| Crystal | Symmetry | lab value | Theory | Remark | B_0 [GPa] |
|---|---|---|---|---|---|
| RhCuGa2 | I-4m2 | - | DFT (PBEsol) | - | 167 |
| hexagonal MoNb₄N₅ | P-6m2, #187 | - | DFT (PBEsol) | - | 346 |
| β-Sn₃N₄ | - | Sn3N4 (γ, spinel, Fd-3m): bulk modulus 149 GPa (equation of state) | PET-MAD-S 1.6 (machine-learned potential) | - | 117 |
| tetragonal Mg₃PtAu₂ | P4/mmm, #123 | - | DFT (PBEsol) | - | 104 |
| cubic ordered Mo₀.₇₅W₀.₂₅O₂ | Pm-3m, #221 | - | DFT (PBEsol) | - | 297 |
| Sr3BaS4 | P4/mmm | - | MACE-MPA-0+D3(BJ) (machine-learned potential) | - | 48 |
| orthorhombic FeIn₂ | Fmmm, #69 | - | SevenNet-l3i5 (machine-learned potential) | not the ground state | 67 |
| cubic AgZnIn | F-43m, #216 | - | PET-OMAD-S (machine-learned potential) | - | 67 |
| Po3Se2S4 | P1 | - | PET-MAD-S 1.6+D3(BJ) (machine-learned potential) | - | 25 |
| tetragonal BeMg₃Se₄ | I-42m, #121 | - | MACE-MPA-0 (machine-learned potential) | - | 54 |
| tetragonal NaN₃ | I4/mcm, #140 | NaN3 (C2/m): bulk modulus 17.56 GPa (equation of state) | DFT (PBEsol) | - | 32 |
| rhombohedral Cr₂CP₂ | R-3m, #166 | - | HSE06+D3(BJ) | - | 256 |
| Sn3SSe2 | C2/c | - | DFT (PBEsol) | - | 57 |
| AgPt2Cu | Pmmm | - | SevenNet-0 (machine-learned potential) | - | 172 |
| tetragonal SrGaTlS₄ | P4/nbm, #125 | - | hybrid DFT (HSE06) | - | 33 |
| TiW4 | R-3m | - | DFT (PBEsol) | - | 277 |